DFT results

formula & space group & system & method & remark & result & observed \\
\hline
monoclinic Fe$_4$O$_5$ & P2$_1$ & - & r2SCAN+U & - & shear modulus 58 GPa; elastic modulus 156 GPa & - \\
rhombohedral TaNbO$_2$ & R-3m & - & r2SCAN, with independent particles & - & film k at 193 nm 1.67; film RI at 193 nm 1.71; thickness needed to block 193 nm light to OD 3 65 nm & - \\
trigonal CaZnGaSi$_5$As$_2$ & P-3m1 & temperature: 300 & Boltzmann equation in r2SCAN & - & directionally averaged lattice thermal conductivity κ$_L$ at 300 K from the r2SCAN phonon BTE 12.17 W/mK; minimum over directions of the r2SCAN lattice thermal conductivity (LTC) at 300 K 3.02 W/mK; lattice thermal conductivity anisotropy κ$_{max}$/κ$_{min}$ at 300 K (r2SCAN) 5.5; mean phonon Γ/ω (r2SCAN, 300 K) 0.9 %; ratio of coherence conductivity κ$_c$ to total lattice thermal conductivity κ$_L$ at 300 K (BTE with the r2SCAN functional) 3.03 % & - \\
orthorhombic PbSn$_2$TeSe$_2$ & Pnma & temperature: 300 & r2SCAN+rVV10 & - & largest eigenvalue of κ$_{lat}$ (r2SCAN, phonon BTE, T = 300 K) 1.23 W/mK; Tr(κ$_L$)/3 of the isotopically pure material at 300 K (BTE, r2SCAN functional) 0.80 W/mK; four-phonon contribution to the total scattering rate of heat-carrying phonons at 300 K (BTE, r2SCAN) 11.3 %; mean free path above which phonons carry half of the heat at 300 K (Boltzmann transport, r²SCAN) 14.3 nm; phononic thermal conductivity κ$_{ph}$ parallel to the crystallographic a axis at 300 K from the BTE at the r2SCAN level 0.47 W/mK; lattice thermal conductivity along the b axis at 300 K (BTE, r2SCAN) 1.23 W/mK & - \\
Tb2PBr2 & P-3m1 & - & r2SCAN, for the best-conducting or the mean polarisation & - & photon energy for an interband contribution of 1 to the imaginary permittivity (light polarized along the best-conducting direction or polarization-averaged) 2.47 eV; lowest plasmon energy (best-conducting or mean polarization) 1.72 eV & - \\
cubic NiIrSi & F-43m & - & r2SCAN & - & net magnetization 0.0 μB/atom & - \\
hexagonal Mg$_2$SiB$_2$ & P-6m2 & - & r2SCAN & - & ratio of the second-largest to the largest principal plasma energy 1; total solar absorptance of a smooth, flat surface 31 %; T$_{vis}$ (daylight, 10 nm thick film) 38 %; plasmonic figure of merit −ε′/ε″ at 633 nm 1.60; reflectivity R(λ = 633 nm) 74 %; reflectance difference between polarizations at 633 nm 32 points & - \\
orthorhombic PtTiO$_4$ & Pnma & - & r2SCAN & - & density ρ 6.86 g/cm3; E$_{hull}$ (compound itself excluded from the hull) 91 meV/atom; cohesive energy per atom 5.51 eV atom⁻¹ & - \\
Zn2Sb3As & P41 & temperature: 900, bands: hse06, carriers: electrons, doping: 19 & AMSET without the carriers' screening of phonons (r2SCAN's bands fitted to HSE06's, with spin-orbit coupling) & - & 1/τ$_{POP}$ (electrons, pure crystal, 900 K) 25.1 per ps; Seebeck coefficient calculated with AMSET at 900 K and an electron concentration of 10¹⁹ cm⁻³ -500 uV/K & - \\
tetragonal ThOBr & P4/nmm & - & r2SCAN+rVV10 & - & hyperbolic window width ΔE 0.00 eV; chroma C* 26; CIELAB L* 48; a* (+ red, − green) -2; b* component in CIE L*a*b* color space 26; smallest eigenvalue of the plasma frequency tensor 0.73 eV & - \\
hexagonal CoReN$_2$ & P6$_3$/mmc & - & r2SCAN & - & compression modulus 249 GPa & - \\
tetragonal NaMgPb & P4/nmm & - & r2SCAN & - & net magnetization 0.0 μB/atom & - \\
beta-silver gallium oxide & - & - & HSE06 & - & calculated smallest valence-to-conduction band separation at the same k-point 1.90 eV; density ρ 6.30 g/cm3; E$_{hull}$ (compound itself excluded from the hull) 43 meV/atom & band gap = 2.19 eV (powder) \\
rhombohedral NaHf$_3$Pt$_3$CuSn$_2$Sb$_2$ & R3m & temperature: 300 & HSE06 & - & BTE-predicted c-direction phonon thermal conductivity κ$_{ph}$ at 300 K in HSE06 2.48 W/mK & - \\
ZnBe3Se4 & P-4m2 & - & r2SCAN+rVV10 & - & atomic volume 18 Å3/atom & - \\
Sn5SiO3 & P21 & - & PBEsol & - & shear modulus 22 GPa; elastic modulus 53 GPa & - \\
monoclinic ferric titanate & Cc & - & r2SCAN+U & without LO-TO splitting & top zone-centre optical mode 751 cm-1 & - \\
HfW2O8 & P2 & - & r2SCAN & - & enthalpy of formation -2.7 eV atom⁻¹ & - \\
Cu3Al & Pmmn & - & r2SCAN & - & current spin polarisation (positive for majority spin) 0.00 %; lowest plasma frequency ω$_p$ along any direction 7.36 eV; maximum plasma frequency over all directions 8.94 eV; ρ$_{0λ}$ 7.9 10⁻¹⁶ Ω m²; ρ$_{0λ}$ along the optimal transport axis 6.8 10⁻¹⁶ Ω m²; resistivity scaling figure of merit ρ$_0$ × λ (worst axis) 9.2 10⁻¹⁶ Ω m² & - \\
orthorhombic Ba$_2$CuMoO$_6$ & Cmc2$_1$ & - & r2SCAN+U & - & atomic volume 14 Å3/atom & - \\
plattnerite (lead dioxide) & - & - & time-dependent r2SCAN & - & position of the main maximum of −Im(1/ε) in TD-DFT 19.2 eV & - \\
triclinic Rb$_2$Hf$_3$O$_6$(O$_2$) & P-1 & - & HSE06 & - & static dielectric constant 12 & - \\
tetragonal CuFe$_4$AlS$_8$ & P-4 & - & r2SCAN & - & maximum local magnetic moment 3.48 μB; μ$_{0M}$ 0.00 T; spin polarization ratio at the Fermi energy (absolute value) 99 %; lowest energy among non-FM spin configurations, referenced to FM -434 meV per magnetic atom & - \\
orthorhombic In$_3$S$_4$ & Cmmm & - & anisotropic Eliashberg theory in r2SCAN & - & anisotropic Eliashberg T$_c$ (r2SCAN) 0.2 K & - \\